Calculated properties

Q: What does DFT-PBEsol give for orthorhombic Ga2AlN3 (space group Cmc21) (uniaxially strained by -1.5% along [001])?
A: The volume is 11.0 Å³ per atom.

Q: What does DFT-PBEsol give for rhombohedral Ni9ScLa2 (space group R-3m)?
A: The volume is 14.0 Å³ per atom.

Q: What does SevenNet-l3i5 (machine-learned potential) give for hexagonal NiTi6As2 (space group P-62m)?
A: The lowest optical phonon at the zone centre (negative if imaginary) is 97.03 cm⁻¹.

Q: What does DFT-PBEsol give for monoclinic In4AsP3S8Se8 (space group C2)?
A: The mean electron effective mass is 0.96 electron masses.

Q: What does DFT-PBEsol give for monoclinic ReV2S3Se3 (space group Cm)?
A: The density of states within about 0.2 eV of the Fermi level is 0.312 states/eV per atom, the spin polarisation near the Fermi level is -35.80 % and the largest spin moment on one atom is 0.562 μB.

Q: What does DFT (r2SCAN) give for LaLuAsBi (space group R3m) (+1.5% biaxial strain in the (0001) plane)?
A: The volume is 30.0 Å³ per atom.

Task: estimate the DFT (LDA) result for Be2CuAlTe4 (space group I-42m).
Answer: formation energy -0.32 eV per atom

Q: What does HISS give for tetragonal CdMgTe2 (space group P4/mmm)?
A: The elastic constant C13 is 34.71 GPa, the elastic constant C33 is 94.96 GPa, the elastic constant C44 is 29.34 GPa, the Poisson's ratio (Hill average) is 0.270, the longitudinal speed of sound in a polycrystal is 3.953 km/s and the transverse speed of sound in a polycrystal is 2.220 km/s.

Q: What does DFT (r2SCAN) give for tetragonal SnHgCuAuTe4 (space group I-4) (lattice parameters set to AgCuHgSnTe4 values)?
A: The calculated band gap is 0.00 eV.

As measured, unstrained CdMgC2O6 (R-3) has a volume of 10.30 Å³/atom (diffraction).
Q: What does DFT (r2SCAN) give for dolomite-type CdMgC2O6 (uniaxially strained by -1.5% along [11-20])?
A: The volume is 10.3 Å³ per atom.

Task: estimate the DFT-PBEsol result for cubic LuN2 (space group Fm-3m) (lattice parameters set to NpN2 values) (remark: doubtful).
Answer: elastic constant C11 -16.41 GPa

Q: What does r2SCAN+D3(BJ) give for cubic PbS (lead sulfide) (space group Pm-3m) (at 1.5 GPa)?
A: The mean Fermi velocity is 4.514 10⁵ m/s.

Task: estimate the DFT (r2SCAN) result for monoclinic Ga4CdAs4Se (space group Cm) (lattice parameters set to CdGa4P4Se values).
Answer: hole mass (harmonic mean over directions) 0.171 m_e

Task: estimate the DFT-PBEsol result for trigonal RuW2 (space group P-3m1).
Answer: formation energy 0.22 eV per atom

Q: What does DFT-PBEsol give for M'-lutetium tantalate (under biaxial strain of -1.5% in the (010) plane)?
A: The calculated smallest direct gap is 4.357 eV.

Task: estimate the DFT-PBEsol result for ScCN2F (space group Cmcm).
Answer: bulk modulus 75 GPa

Q: What does PET-OMat-S (machine-learned potential) give for monoclinic Co8AgNiPt2 (space group P2/m) ([010] axis strained by +2%, remaining dimensions unchanged)?
A: The energy relative to the unstrained cell is 3.494 meV/atom and the uniaxial stress, positive in tension is 4.456 GPa.

When unstrained CsPbBr3 (Pnma) is measured, the volume is 39.83 Å³/atom (diffraction).
Q: What does hybrid DFT (HSE06) give for orthorhombic CsPbBr3 (cesium lead bromide) (space group Cmcm) (uniaxially strained by +2% along [100])?
A: The volume is 40.2 Å³ per atom.

Task: estimate the PET-OMAD-S (machine-learned potential) result for Au3Sn4 (space group C2/m).
Answer: formation energy -0.19 eV per atom

Task: estimate the DFT-PBEsol result for tetragonal ZnRu3Si2 (space group P4/mmm) (at 9 GPa).
Answer: density of states within about 0.2 eV of the Fermi level 0.609 states/eV per atom

Task: estimate the DFT-PBEsol result for trigonal Os2Mo3V4 (space group P-3m1) (at 8 GPa).
Answer: volume 13.5 Å³ per atom

Task: estimate the N12 result for cubic KB6 (potassium hexaboride) (space group Pm-3m).
Answer: bulk modulus 129 GPa

Task: estimate the SG4 result for trigonal Mo3NbSe7Te (space group P3m1) (remark: doubtful: it includes the strain energy of another functional's geometry).
Answer: formation energy -0.71 eV per atom

Task: estimate the DFT-PBEsol result for tetragonal Zn4SSe2Te (space group I-42m) (remark: doubtful).
Answer: static dielectric constant 10.5